In experiments on unstrained SiO2 (P42/mnm), the optical gap is 8.75 eV (single crystal, 290 K, optical absorption threshold). Calculations on SiO2 (Ibam) (-3.6% (010) biaxial strain) with HISS yield a calculated minimum direct energy gap of 8.909 eV.

With HISS+SOC, we obtain for Mg3Zn2SeTe4 (R3m) a calculated minimum direct energy gap of 1.683 eV.